crystal; symmetry; case; method; remark; ΔE_f [eV per atom]; experiment
Ba2HgFeS4; P4/mmm, No. 123; -; DFT (PBE); doubtful: it includes the strain energy of another functional's geometry; -1.07; -
zinc gallium sulfide; Ama2, No. 40; -; DFT (PBEsol); doubtful: it includes the strain energy of another functional's geometry; -0.72; -
CaZrO2F2; R3m, No. 160; -; DFT (PBEsol); -; -3.62; -
ordered Sn0.8Ge0.2S0.4Se1.6; P3m1, No. 156; -; DFT (r2SCAN); doubtful: it includes the strain energy of another functional's geometry; -0.36; -
Sr2InVS6; Pmm2, No. 25; -; DFT (PBEsol); -; -1.18; -
Li2MnN2; P-3m1, No. 164; -; SevenNet-l3i5 (machine-learned potential); -; -0.47; -
hexagonal Ni2In; P63/mmc, No. 194; -; DFT-LDA; -; -0.04; -
cubic trivanadium silicide; -; -; DFT (PBE); -; -0.47; formation enthalpy -36 kcal/mol (298 K)
TeMoSe6; Pmm2, No. 25; -; DFT (r2SCAN); doubtful: it includes the strain energy of another functional's geometry; 0.20; -
ordered CsSn0.5Ge0.5Cl3; Pm, No. 6; -; SevenNet-0 (machine-learned potential); -; -1.50; -
ZnO; F-43m; -; rev-vdW-DF2; -; -1.58; ZnO (zincite, P63mc): formation enthalpy -1.8048 eV/atom (298 K)
high-temperature clinoenstatite (magnesium metasilicate); C2/c, No. 15; -; SevenNet-0 (machine-learned potential); -; -2.84; MgSiO3 (enstatite, Pbca): formation enthalpy -1548.9 kJ/mol (298 K)
Si4C3Ge; P-4m2, No. 115; -; PET-OMAD-S (machine-learned potential); -; 0.03; -
boron monophosphide; Fmm2, No. 42; -; DFT-LDA; -; 0.04; BP (F-43m): formation enthalpy -115.5 kJ/mol (298 K, fluorine combustion calorimetry)
FeRuCo6Si8; R3, No. 146; -; DFT (PBEsol); -; -0.69; -
ordered ScIn0.5Ga0.5O3; Cm, No. 8; -; DFT (PBE); doubtful: it includes the strain energy of another functional's geometry; -2.55; -
Re2Si; I4/mmm; -; DFT (PBEsol); -; -0.27; -
AlSnTe2; P4/mmm, No. 123; -; LAK; -; 0.00; -
IrCo7; Fmmm, No. 69; -; vdW-DF-cx; -; 0.04; -
Ba2FeNbO6; Amm2; spins ferromagnetic; DFT (r2SCAN); doubtful: it includes the strain energy of another functional's geometry; -2.79; -
Ba2LaSbO6; R-3, No. 148; -; DFT (r2SCAN); -; -2.86; -
Co2Ni2VSi3; Pm, No. 6; -; DFT (PBE); -; -0.42; -
KBiHf2O6; Amm2, No. 38; -; SevenNet-l3i5 (machine-learned potential); -; -2.70; -
AuPd4In3; P-6m2; -; PET-OMat-S (machine-learned potential); -; -0.03; -